Within LDA, the (100) surface of Sc2InN3 (C2/m) (14.2 Å film) is found to have a specific surface energy of 2.48 J/m^2.
Within GFN1-xTB (tight binding), trigonal ordered NbS1.5Se0.5 (P3m1) is found to have an electronic DOS in a window of about ±0.4 eV centered on the Fermi energy of 1.022 states/eV per atom.
A freestanding sheet of beta-H2NiO2 (layer number N = 1) was studied in r²SCAN+rVV10, where its electron affinity χ equals 1.06 eV.
Experimentally, bulk Fe (Im-3m) has a band gap of 0 eV (a metal, no gap). A (001) slab of cubic Fe (Fm-3m) (thickness t = 9.1 Å) was studied in WC (remark: doubtful), where its calculated band gap equals 0.00 eV.
Within GGA-PBEsol, cubic LaSc3 intermetallic (Pm-3m) is found to have a formation energy from the elements of 0.09 eV/atom.
When ZrO2 (P21/c) is measured, the volume is 11.70 Å³/atom (diffraction). Within vdW-DF-cx, monoclinic ZrO2 (P21/c) is found to have an atomic volume of 11.7 Å^3/atom.
Within LDA, a freestanding sheet of rhombohedral ZrSSe (R3m) (3 layers thick) (remark: doubtful) is found to have an ionisation energy of 6.30 eV.
A neutral S vacancy defect (Vac_{S}) (next to 1 Mo and 2 W) in a sheet of ordered Mo0.5W0.5S2 (simulation box of 36 atoms) was studied in GGA-PBEsol, where its electron affinity χ equals 4.60 eV.
BeSiP2 (R3m) was studied in GGA-PBEsol, where its incompressibility equals 94 GPa.
Within HSE, a freestanding sheet of tantalum sulfide TaS2 (at an in-plane biaxial strain of +4%) is found to have a work function of 6.14 eV.
thortveitite (Sc2Si2O7) (C2/m) was studied in GGA-PBEsol, where its calculated band gap equals 4.39 eV.
monoclinic In2Al2As2SbP (Pm) was studied in PET-MAD-S 1.6+D3(BJ) (machine-learned potential), where its atomic volume equals 26.0 Å^3/atom.
In the lab, MgMn6Sn6 (P6/mmm) shows an ordered moment of 2.32 μB (powder, for Mn, 2 K, neutron diffraction). Within r²SCAN, hexagonal MgMn6Sn6 intermetallic (P6/mmm) is found to have an electronic DOS in a window of about ±0.4 eV centered on the Fermi energy of 0.633 states/eV per atom, an electron spin polarization in an energy window around EF of -43.23 % and a largest local magnetic moment (spin contribution) of 3.592 μ_B.
Within GGA-PBEsol, monoclinic K8SnSi3O12 (Pm) is found to have an average electron effective mass of 0.49 m₀.
A freestanding sheet of monoclinic zirconium tungsten titanium selenide Zr2WTiSe8 (P2/m) (2 layers thick) was studied in rev-vdW-DF2, where its mean distance to the closest neighbouring atom equals 2.587 angstrom, its thickness between the outermost atoms equals 9.455 angstrom and its mean interlayer distance equals 6.126 angstrom.
Within GGA-PBE, a (110) slab of tetragonal LaC2 (I4/mmm) (thickness t = 14.0 Å) is found to have an electronic DOS in a window of about ±0.2 eV centered on the Fermi energy of 0.329 states/eV per atom.